Computed values

Formula; Symmetry; System; Method; Remark; Result; lab value
Pb3ZrTiSnO9; No. 8; -; PBEsol; -; hole mass (harmonic mean over directions) 0.688 m_e; -
Ag2AlGaS4; I-42m; -; WC; -; hole mass (harmonic mean over directions) 0.416 m_e; -
cubic perovskite NaNbO3; -; -; TASK; doubtful; hole mass (harmonic mean over directions) 1.571 m_e; -
In3Al3As4P2; Cm; at 1.5 GPa; PBEsol; -; hole mass (harmonic mean over directions) 0.204 m_e; -
Ag4TeO4S; P213; at 20 GPa; r²SCAN; -; hole mass (harmonic mean over directions) 2.270 m_e; -
C12H16NiO2S8; No. 2; under an applied pressure of 2 GPa; vdW-DF3-opt2; doubtful; hole mass (harmonic mean over directions) 1.494 m_e; -
C8H6N2S6; P21/c; at 1 GPa; rVV10; -; hole mass (harmonic mean over directions) 0.875 m_e; -
C10H9BrClNO2; No. 4; under an applied pressure of 4 GPa; rVV10; doubtful; hole mass (harmonic mean over directions) 2.833 m_e; -
C18H4F4N4Se4; No. 2; at the lattice parameters of C18H4F4N4S4; r²SCAN+D4; -; hole mass (harmonic mean over directions) 2.018 m_e; -
PbH4; No. 217; -; LDA; doubtful; hole mass (harmonic mean over directions) 0.860 m_e; -
K4Cu2AsSb; Amm2; -1% uniaxial strain along [100]; PBEsol; doubtful; hole mass (harmonic mean over directions) 1.598 m_e; -
C4H4Br2HgN2; No. 15; -; LDA; doubtful; hole mass (harmonic mean over directions) 0.747 m_e; -
Cu2HPO4; No. 1; -; r²SCAN; -; hole mass (harmonic mean over directions) 3.026 m_e; -
Rb3KIn4As4H4; No. 160; -; HSE06; doubtful; hole mass (harmonic mean over directions) 0.204 m_e; -
Rb2MoOCl5; No. 107; -; r²SCAN; -; "hole mass (harmonic mean over directions) 2.354 m_e; largest spin moment on one atom 0.877 μB"; -
calcium titanate-type MgAl2O4; -; -; LDA; doubtful; hole mass (harmonic mean over directions) 1.176 m_e; -
C8H6BrN3O2; P-1; -; r²SCAN+D3(BJ); -; hole mass (harmonic mean over directions) 2.564 m_e; -
C5H13Cl3N2Cd; No. 4; at the lattice parameters of C5H13Cl3N2Zn; optB88-vdW; -; hole mass (harmonic mean over directions) 2.916 m_e; -
PtO2; -; atomically thin sheet; PBEsol; -; "hole mass (harmonic mean over directions) 2.823 m_e; mean in-plane Young's modulus of the sheet 139.4 N/m"; -
CO2-III; -; under an applied pressure of 1 GPa; r²SCAN+D4; -; hole mass (harmonic mean over directions) 2.477 m_e; -
cuprite (Cu2O); -; under +4.5% shear between [110] and [001]; PBEsol+D3; -; hole mass (harmonic mean over directions) 0.837 m_e; unstrained Cu2O (cuprite, Pn-3m): hole mass = 0.575 m_e (time-resolved cyclotron resonance)
InLiO2; No. 194; -; HSE06; doubtful; hole mass (harmonic mean over directions) 1.724 m_e; -
Na3CaYTe4; P-43m; -; PBEsol; -; "hole mass (harmonic mean over directions) 0.879 m_e; shear modulus (Hill average) 6.00 GPa; Young's modulus (Hill average) 16.79 GPa; elastic constant C11 36.48 GPa; elastic constant C12 23.40 GPa"; -
monoclinic InNbO4; -; -; LDA; doubtful; hole mass (harmonic mean over directions) 1.927 m_e; -
Ag2CdZn3Ga2S8; No. 1; ε = +3% along [010], all other strain components zero; r²SCAN; -; "hole mass (harmonic mean over directions) 0.570 m_e; energy relative to the unstrained cell 5.661 meV/atom; uniaxial stress, positive in tension 2.982 GPa"; -
chalcopyrite AgAlS2; No. 122; -; HSE06; doubtful; hole mass (harmonic mean over directions) 1.195 m_e; -
C4H11NO2S; No. 31; -; r²SCAN+D3(BJ); -; hole mass (harmonic mean over directions) 1.477 m_e; -
SbI3Cl8; No. 2; -; rev-vdW-DF2; doubtful; hole mass (harmonic mean over directions) 2.820 m_e; -
Pb3In4O9; R32; -; PBEsol; -; hole mass (harmonic mean over directions) 1.608 m_e; -
AuTlCl4; No. 12; at the lattice parameters of AuTlBr4; mTASK; doubtful; hole mass (harmonic mean over directions) 3.579 m_e; -
ZrFe2Sn; No. 225; -; r²SCAN; -; "hole mass (harmonic mean over directions) 0.360 m_e; shear modulus (Hill average) 115.8 GPa; Young's modulus (Hill average) 287.9 GPa; elastic constant C11 340.4 GPa; elastic constant C12 109.7 GPa"; -
TlPbI3; No. 63; biaxially strained by +2.4% in the (001) plane; PBEsol; -; "hole mass (harmonic mean over directions) 0.713 m_e; energy relative to the unstrained cell 4.259 meV/atom; mean in-plane stress, positive in tension 0.692 GPa"; -